Calculated properties

orthorhombic silver copper sulfide (Cmcm, No. 63) | DFT (PBEsol) | longest Ag–X distance (X = first-shell neighbor): 2.416 Å
orthorhombic Co1 Ni1 Pd1 Pt1 (Pmmm, No. 47) | LDA (VWN) | DOS within ~0.2 eV of E_F: 1.524 states/eV per atom | average electron speed at the Fermi level: 2.593 10⁵ m/s | spin polarisation of the electronic states near the Fermi level: -68.82 % | highest spin magnetic moment among all atomic sites: 1.951 μB
orthorhombic Hf1 O4 Sn1 (Cmmm, No. 65), +1% isotropic strain within the (001) plane | DFT (PBE) | volume per atom: 12.8 Å3/atom
LuNbO4 (P-4m2) | DFT (PBE) (remark: doubtful) | m_e*: 0.60 m0
Mg2Hg3O5 (Imm2) | SevenNet-l3i5 (machine-learned potential) | lowest zone-centre optic mode frequency (negative when imaginary): 19.40 cm-1
monoclinic zirconium trisulfide (P2₁/m, No. 11), +2% isotropic strain within the (001) plane | r2SCAN+D3(BJ) | longest S–X distance (X = first-shell neighbor): 2.764 Å | lattice strain Δd/d_0 of the (001) planes: -1.191 %
Co4GeSi3 (Pm) | PET-OMat-S (machine-learned potential) | volume per atom: 12.1 Å3/atom
rock-salt silver(I) bromide | DFT (PBE) | ⟨ε_∞⟩: 5.881 | static refractive index n(0) averaged over directions: 2.425 | birefringence (n_e − n_o): 0.000 [lab value: electronic permittivity 4.6, refractive index 2.253 (bromargyrite (halite type), at 589 nm)]
fcc Fe (Fm-3m) | DFT (PBE) (remark: not the ground state) | volume per atom: 10.5 Å3/atom [lab value: volume 11.58 Å³/atom (diffraction)]
tetragonal C2 Hf2 N1 Ti1 (I4mm, No. 107) | PET-MAD-S 1.6 (machine-learned potential) | VRH shear modulus G: 173.9 GPa | aggregate Young's modulus Y (VRH): 412.6 GPa | elastic constant C11: 452.5 GPa | elastic constant C12: 150.0 GPa | elastic constant C13: 70.85 GPa | elastic constant C33: 487.4 GPa
trigonal Ge1 Mg1 O4 Zn2 (P3m1, No. 156) | HSE06 hybrid DFT | theoretical smallest direct gap: 2.330 eV
orthorhombic Mg2 Pb3 S4 Se1 (Imm2, No. 44), +2% isotropic strain within the (001) plane | DFT (PBEsol) | a-axis lattice constant: 4.037 Å | cell length b: 5.899 Å | c: 19.99 Å | crystal density: 6.120 g/cm3 | average nearest-neighbor distance ⟨d_NN⟩: 2.750 Å | shortest Pb nearest-neighbour distance: 2.817 Å